Calculated properties

| Compound | Space group | System | experimental value | Functional | Remark | Result |
|---|---|---|---|---|---|---|
| tetragonal GaIrMg | I4mm | +1% biaxial strain in the (001) plane | - | DFT-r2SCAN | without LO-TO splitting | highest optical phonon frequency at Γ 325 cm-1 |
| tetragonal IrTa | I41/amd | - | - | DFT-PBEsol | - | resistivity ρ at 300 K 25.2 micro-ohm cm |
| monoclinic HfSi2Ta2Zr | Cm | - | - | HSE03 | - | density of states within about 0.2 eV of the Fermi energy 0.474 states/eV per atom |
| YNi3Au2 | P6/mmm | - | - | DFT-PBEsol | - | formation energy per atom -0.36 eV per atom |
| orthorhombic SiS2 | Ibam | - | a = 5.564 Å (structure determination, on the paper's own axes), density = 2.02 g/cm³ (orthorhombic) | r2SCAN+D3(BJ) | - | lattice parameter a 5.487 Å; b-axis length 9.576 Å; cell parameter along the c axis 5.512 Å; ρ_calc 2.115 g/cm^3; avg. NN distance rNN 2.129 Å |
| hexagonal Ba2SiZn3 | P-6m2 | - | - | r2SCAN+SOC | - | theoretical VBM–CBM gap 0.00 eV |
| Ta2VIr3Rh3Zn3 | Imm2 | - | - | DFT (LDA) | - | density of states within about 0.4 eV of the Fermi energy 0.469 states/eV per atom |
| TiCo2Pt | P4/mmm | - | - | mBEEF | doubtful | volume per atom 12.8 A^3/atom |
| monoclinic AuGeTe4 | C2/m | +1.2% biaxial strain in the (010) plane | - | rev-vdW-DF2 | - | volume per atom 28.2 A^3/atom |
| CsBrF2 | R-3m | +0.75% biaxial strain in the (0001) plane | - | MS0 | - | theoretical minimum direct energy gap 3.945 eV |
| rhombohedral BeS5Zn4 | R3m | - | - | DFT-HSE06 | - | theoretical minimum direct energy gap 3.737 eV |
| rhombohedral Al9Ca2La | R-3m | - | - | HSE12+SOC | - | density of states within about 0.4 eV of the Fermi energy 0.352 states/eV per atom |
| rhombohedral Cs2O3Sn2 | R-3m | - | - | DFT-r2SCAN | doubtful | average ε∞ 4.388; isotropically averaged refractive index n(λ → ∞) 2.095 |
| Ba2IrZnO6 | Fm-3m | at 12 GPa | - | DFT-PBEsol | not the ground state; without LO-TO splitting | highest optical phonon frequency at Γ 797 cm-1 |
| hexagonal BePRb | P63/mmc | - | - | DFT-r2SCAN | - | ρ_calc 3.094 g/cm^3; avg. NN distance rNN 2.615 Å; lattice parameter a 3.760 Å; cell parameter along the c axis 11.00 Å; avg. NN distance at the Rb site (18 neighbors) 3.589 Å |
| tetragonal Ga3Ni2Pt | P4/mmm | - | - | DFT-HSE06 | without LO-TO splitting | highest optical phonon frequency at Γ 212 cm-1 |